{"formula": "ordered In₀.₅Ga₀.₅P", "sg": "R3m", "case": "constrained to the InGaAs₂ lattice", "xc": "DFT (LDA)", "bulk elastic modulus [GPa]": 44}
{"formula": "V₂NbWO₈", "sg": "Cmmm", "xc": "PET-OMat-S (machine-learned potential)", "remark": "doubtful: it relaxed to a cell whose proportions differ from the given one's by over 8%", "bulk elastic modulus [GPa]": 201}
{"formula": "AlLiTe₂", "sg": "R-3m", "xc": "DFT (LDA)", "bulk elastic modulus [GPa]": 43}
{"formula": "simple cubic Sb", "case": "P = 1 GPa", "xc": "PET-OMAD-S (machine-learned potential)", "bulk elastic modulus [GPa]": 65, "measured": "Sb (R-3m) at ambient pressure: bulk modulus = 38.3 GPa (measurement temperature between 1 and 300 K)"}
{"formula": "alpha-SnO", "sg": "P4/nmm", "xc": "DFT (LDA)", "bulk elastic modulus [GPa]": 44, "measured": "bulk modulus = 35 GPa"}
{"formula": "ordered AlTe₀.₅Se₀.₅", "sg": "R3m", "xc": "DFT (LDA)", "bulk elastic modulus [GPa]": 29}
{"formula": "Ga₄InP₃As₂", "sg": "R3m", "xc": "PET-OMAD-S (machine-learned potential)", "bulk elastic modulus [GPa]": 69}
{"formula": "BiCs₃", "sg": "Fm-3m", "xc": "DFT-r2SCAN", "bulk elastic modulus [GPa]": 10}
{"formula": "AlW₂N", "sg": "P6₃/mmc", "xc": "PET-OMat-S (machine-learned potential)", "bulk elastic modulus [GPa]": 242}
{"formula": "Fe", "sg": "Fm-3m", "xc": "DFT-r2SCAN", "remark": "doubtful", "bulk elastic modulus [GPa]": 319, "measured": "Fe (Im-3m): bulk modulus = 173 GPa (single crystal, from single-crystal elastic constants)"}
{"formula": "cubic RuBaO₃", "xc": "AM05", "remark": "doubtful", "bulk elastic modulus [GPa]": 175}
{"formula": "ZnHgSSe", "sg": "R3m", "xc": "PET-MAD-S 1.6 (machine-learned potential)", "bulk elastic modulus [GPa]": 57}
{"formula": "rhombohedral KNbO3", "sg": "R3m", "xc": "DFT-PBE", "bulk elastic modulus [GPa]": 100, "measured": "KNbO3 (orthorhombic, Amm2): bulk modulus = 143 GPa (300 K, isothermal, Murnaghan fit to 12 GPa, high-pressure X-ray diffraction)"}
{"formula": "TaP", "sg": "I4₁md", "xc": "DFT-PBEsol", "bulk elastic modulus [GPa]": 220, "measured": "bulk modulus = 225 GPa (synchrotron XRD in a diamond anvil cell)"}
{"formula": "Zn₄SSeTe₂", "sg": "P2/m", "xc": "MACE-MPA-0 (machine-learned potential)", "bulk elastic modulus [GPa]": 61}
{"formula": "Zn₃SSe₂", "sg": "I-4m2", "xc": "SevenNet-0 (machine-learned potential)", "bulk elastic modulus [GPa]": 62}
{"formula": "Ni₂Co₂GeSi", "sg": "P-6m2", "xc": "MACE-MPA-0 (machine-learned potential)", "bulk elastic modulus [GPa]": 208}
{"formula": "ordered PdGe₀.₅Si₀.₅", "sg": "P2₁", "xc": "PET-OMat-S (machine-learned potential)", "bulk elastic modulus [GPa]": 107}
{"formula": "ordered BaTe₀.₂₅Se₀.₇₅", "sg": "Pm-3m", "xc": "DFT-PBEsol", "bulk elastic modulus [GPa]": 37}
{"formula": "SnI₄", "sg": "P-43m", "xc": "PET-OMat-S+D3(BJ) (machine-learned potential)", "bulk elastic modulus [GPa]": 5, "measured": "SnI4 (Pa-3): bulk modulus = 7.9 GPa (298 K, isothermal)"}
{"formula": "anti-La2O3-type Mg₃Sb₂", "xc": "SevenNet-l3i5+D3(BJ) (machine-learned potential)", "bulk elastic modulus [GPa]": 47, "measured": "bulk modulus = 36.4 GPa (resonant ultrasound spectroscopy)"}
{"formula": "AgLi", "sg": "Pm-3m", "case": "constrained to the LiPt lattice", "xc": "MACE-MPA-0 (machine-learned potential)", "bulk elastic modulus [GPa]": 118}
{"formula": "SnCoCu₂Te₄", "sg": "C2", "xc": "PET-OMat-S (machine-learned potential)", "bulk elastic modulus [GPa]": 42}
{"formula": "Ti₂BiNaO₆", "sg": "P4/mmm", "xc": "MACE-MPA-0 (machine-learned potential)", "bulk elastic modulus [GPa]": 171}
{"formula": "GaAlAsSb", "sg": "P3m1", "xc": "DFT-PBEsol", "bulk elastic modulus [GPa]": 59}
{"formula": "Ga₃In₃P₄As₂", "sg": "Cm", "xc": "PET-OMAD-S (machine-learned potential)", "bulk elastic modulus [GPa]": 65}
{"formula": "rock-salt HfN", "sg": "Fm-3m", "xc": "DFT-PBE", "bulk elastic modulus [GPa]": 270, "measured": "bulk modulus = 306 GPa (rock salt, from single-crystal elastic constants)"}
{"formula": "AuSn3", "sg": "Pm-3m", "xc": "DFT-PBE", "bulk elastic modulus [GPa]": 60}
{"formula": "Ag3Cu3Sn2", "sg": "Pmm2", "xc": "PET-MAD-S 1.6 (machine-learned potential)", "bulk elastic modulus [GPa]": 96}
{"formula": "Al₄PAs₂Sb", "sg": "Amm2", "xc": "PET-OMat-S (machine-learned potential)", "bulk elastic modulus [GPa]": 63}
{"formula": "wurtzite InSb", "xc": "DFT-PBE", "bulk elastic modulus [GPa]": 36, "measured": "InSb (F-43m): bulk modulus = 46.6 GPa (293 K)"}
{"formula": "Sn₂SrCaO₆", "sg": "P4/mmm", "xc": "rigid-ion Morse (force field)", "bulk elastic modulus [GPa]": 157}